Simulation summary

When orthorhombic Ta7Nb6Te26 (Ama2, no. 40) is calculated with r²SCAN+rVV10 (remark: the magnetic order is undecided), the largest site-resolved magnetic moment is 0.71 μ_B, the net magnetization is 0.05 T, the abs((N_↑ − N_↓)/(N_↑ + N_↓)) at EF is 6 % and the lowest energy among non-FM spin configurations, referenced to FM is -5 meV per magnetic atom.
When Al2VO4 (Imma) is calculated with r²SCAN+U, the largest site-resolved magnetic moment is 2.13 μ_B, the net magnetization is 0.00 T and the lowest energy among non-FM spin configurations, referenced to FM is -229 meV per magnetic atom.
We ran r2SCAN on tetragonal AcRuSi (P4/nmm, no. 129) (remark: the magnetic order is undecided) and found that its largest site-resolved magnetic moment is 0.02 μ_B, its net magnetization is 0.02 T and its abs((N_↑ − N_↓)/(N_↑ + N_↓)) at EF is 4 %.
When GdLu2H3O3 (P-6) is calculated with HSE06 (remark: the magnetic order is undecided), the largest site-resolved magnetic moment is 6.85 μ_B, the net magnetization is 0.00 T and the lowest energy among non-FM spin configurations, referenced to FM is -1 meV per magnetic atom.
When triclinic Zn11Fe4PtI32 (P1, no. 1) is calculated with r²SCAN+rVV10, the largest site-resolved magnetic moment is 3.43 μ_B, the net magnetization is 0.00 T and the lowest energy among non-FM spin configurations, referenced to FM is -30 meV per magnetic atom.
We ran r2SCAN on tetragonal LiCa2ZnN (P4/mmm, no. 123) and found that its largest site-resolved magnetic moment is 0.16 μ_B, its net magnetization is 0.00 T, its abs((N_↑ − N_↓)/(N_↑ + N_↓)) at EF is 0.00 % and its lowest energy among non-FM spin configurations, referenced to FM is -25 meV per magnetic atom.
We ran r2SCAN on trigonal Ni43Au14Al2 (P-3, no. 147) (remark: the magnetic order is undecided) and found that its largest site-resolved magnetic moment is 0.81 μ_B, its net magnetization is 0.46 T, its abs((N_↑ − N_↓)/(N_↑ + N_↓)) at EF is 66 % and its lowest energy among non-FM spin configurations, referenced to FM is 0.0 meV per magnetic atom.
We ran r2SCAN on orthorhombic K3IrO5 (Immm, no. 71) (remark: the magnetic order is undecided) and found that its largest site-resolved magnetic moment is 0.65 μ_B, its net magnetization is 0.16 T and its lowest energy among non-FM spin configurations, referenced to FM is 0.0 meV per magnetic atom.
When Ag16Cd7MoSi8Te8Se24 (Cm) is calculated with r²SCAN+rVV10, the largest site-resolved magnetic moment is 2.52 μ_B, the net magnetization is 0.00 T and the lowest energy among non-FM spin configurations, referenced to FM is -1 meV per magnetic atom.
We ran r2SCAN on monoclinic Nb20Co3Pt6Al (P2/m, no. 10) (remark: the magnetic order is undecided) and found that its largest site-resolved magnetic moment is 1.60 μ_B, its net magnetization is 0.00 T, its abs((N_↑ − N_↓)/(N_↑ + N_↓)) at EF is 0.00 % and its lowest energy among non-FM spin configurations, referenced to FM is -8 meV per magnetic atom.
When cubic Fe3Si (Pm-3n, no. 223) is calculated with r2SCAN, the largest site-resolved magnetic moment is 2.65 μ_B, the net magnetization is 1.91 T, the abs((N_↑ − N_↓)/(N_↑ + N_↓)) at EF is 10 % and the lowest energy among non-FM spin configurations, referenced to FM is 174 meV per magnetic atom. In experiments on Fe3Si (Cu2MnAl type, Fm-3m), the ordered moment is 2.15 μB (for Fe, Fe II site). In experiments on Fe3Si (Fm-3m), the saturation magnetisation is 1.24 T.
When orthorhombic FeTaW6Se16 (Amm2, no. 38) is calculated with r²SCAN+rVV10 (remark: the magnetic order is undecided), the largest site-resolved magnetic moment is 2.56 μ_B, the net magnetization is 0.02 T, the abs((N_↑ − N_↓)/(N_↑ + N_↓)) at EF is 100 % and the lowest energy among non-FM spin configurations, referenced to FM is 0.0 meV per magnetic atom.
We ran r2SCAN on triclinic NbMoO4 (P-1, no. 2) and found that its largest site-resolved magnetic moment is 1.01 μ_B and its net magnetization is 0.00 T.
We ran r²SCAN+U on tetragonal Ca3VO4 (I4/mmm, no. 139) and found that its largest site-resolved magnetic moment is 2.27 μ_B, its net magnetization is 0.00 T and its lowest energy among non-FM spin configurations, referenced to FM is -44 meV per magnetic atom.
When tetragonal V3Cu4 (I4/mmm, no. 139) is calculated with r2SCAN, the largest site-resolved magnetic moment is 1.33 μ_B, the net magnetization is 0.00 T, the abs((N_↑ − N_↓)/(N_↑ + N_↓)) at EF is 0.00 % and the lowest energy among non-FM spin configurations, referenced to FM is -52 meV per magnetic atom.
When MnPd4 (I4/m) is calculated with r2SCAN, the largest site-resolved magnetic moment is 4.21 μ_B, the net magnetization is 0.00 T, the abs((N_↑ − N_↓)/(N_↑ + N_↓)) at EF is 0.00 % and the lowest energy among non-FM spin configurations, referenced to FM is -38 meV per magnetic atom.
We ran r2SCAN on cubic Bi3Rh3O11 (Pn-3, no. 201) (remark: the magnetic order is undecided) and found that its largest site-resolved magnetic moment is 0.34 μ_B, its net magnetization is 0.00 T, its abs((N_↑ − N_↓)/(N_↑ + N_↓)) at EF is 0.00 % and its lowest energy among non-FM spin configurations, referenced to FM is -9 meV per magnetic atom.
We ran r2SCAN on orthorhombic Cr3O5 (Cmcm, no. 63) and found that its largest site-resolved magnetic moment is 2.20 μ_B, its net magnetization is 1.09 T, its abs((N_↑ − N_↓)/(N_↑ + N_↓)) at EF is 100 % and its lowest energy among non-FM spin configurations, referenced to FM is 12 meV per magnetic atom.
When Cr2W3O12 (Pbcn) is calculated with r2SCAN, the largest site-resolved magnetic moment is 2.34 μ_B, the net magnetization is 0.00 T and the lowest energy among non-FM spin configurations, referenced to FM is -12 meV per magnetic atom.
When triclinic LiMg7GeV15O32 (P1, no. 1) is calculated with r²SCAN+U (remark: the magnetic order is undecided), the largest site-resolved magnetic moment is 1.52 μ_B, the net magnetization is 0.12 T and the lowest energy among non-FM spin configurations, referenced to FM is -21 meV per magnetic atom.
We ran r²SCAN+U on triclinic CrTiO3 (P-1, no. 2) and found that its largest site-resolved magnetic moment is 2.44 μ_B, its net magnetization is 0.00 T and its lowest energy among non-FM spin configurations, referenced to FM is -14 meV per magnetic atom.
When rhombohedral Co3Rh2Pd4 (R-3m, no. 166) is calculated with r2SCAN, the largest site-resolved magnetic moment is 2.22 μ_B, the net magnetization is 0.88 T, the abs((N_↑ − N_↓)/(N_↑ + N_↓)) at EF is 54 % and the lowest energy among non-FM spin configurations, referenced to FM is 5 meV per magnetic atom.
When trigonal Y2C (P-3m1, no. 164) is calculated with r2SCAN, the largest site-resolved magnetic moment is 0.07 μ_B, the net magnetization is 0.00 T and the abs((N_↑ − N_↓)/(N_↑ + N_↓)) at EF is 0.00 %.
When tetragonal FeCu2Al2 (I4/mmm, no. 139) is calculated with r2SCAN, the largest site-resolved magnetic moment is 1.05 μ_B, the net magnetization is 0.00 T, the abs((N_↑ − N_↓)/(N_↑ + N_↓)) at EF is 0.00 % and the lowest energy among non-FM spin configurations, referenced to FM is -109 meV per magnetic atom.
We ran r2SCAN on Co2Pt3 (I4/mmm) and found that its largest site-resolved magnetic moment is 2.24 μ_B, its net magnetization is 0.89 T, its abs((N_↑ − N_↓)/(N_↑ + N_↓)) at EF is 53 % and its lowest energy among non-FM spin configurations, referenced to FM is 14.9 meV per magnetic atom.
When Mn3N (Cmmm) is calculated with r2SCAN, the largest site-resolved magnetic moment is 4.06 μ_B, the net magnetization is 0.06 T, the abs((N_↑ − N_↓)/(N_↑ + N_↓)) at EF is 25 % and the lowest energy among non-FM spin configurations, referenced to FM is -159 meV per magnetic atom.
When Hf6BiTe (P4/mmm) is calculated with r2SCAN (remark: the magnetic order is undecided), the largest site-resolved magnetic moment is 0.04 μ_B, the net magnetization is 0.02 T, the abs((N_↑ − N_↓)/(N_↑ + N_↓)) at EF is 3 % and the lowest energy among non-FM spin configurations, referenced to FM is 0.0 meV per magnetic atom.
When cubic DyUO4 (Fd-3m, no. 227) is calculated with r2SCAN (remark: 4f moments left out), the largest site-resolved magnetic moment is 0.91 μ_B, the net magnetization is 0.15 T and the lowest energy among non-FM spin configurations, referenced to FM is 4 meV per magnetic atom.
We ran r2SCAN on monoclinic Sr7Ag24CuF48 (Pm, no. 6) (remark: the magnetic order is undecided) and found that its largest site-resolved magnetic moment is 0.71 μ_B, its net magnetization is 0.03 T and its abs((N_↑ − N_↓)/(N_↑ + N_↓)) at EF is 20 %.
We ran HSE06 on rhombohedral ScCrO3 (R-3, no. 148) and found that its largest site-resolved magnetic moment is 2.46 μ_B, its net magnetization is 0.00 T and its lowest energy among non-FM spin configurations, referenced to FM is -15 meV per magnetic atom. As measured, ScCrO3 (Pnma) has an ordered moment of 2.7 μB (for Cr, 1.5 K, neutron powder diffraction).
We ran r2SCAN on tetragonal Ac2CuO4 (P4/nmm, no. 129) and found that its largest site-resolved magnetic moment is 0.50 μ_B and its net magnetization is 0.00 T.
When rhombohedral MnCo6Ni6B (R-3, no. 148) is calculated with r2SCAN, the largest site-resolved magnetic moment is 3.62 μ_B, the net magnetization is 1.37 T, the abs((N_↑ − N_↓)/(N_↑ + N_↓)) at EF is 69 % and the lowest energy among non-FM spin configurations, referenced to FM is 43 meV per magnetic atom.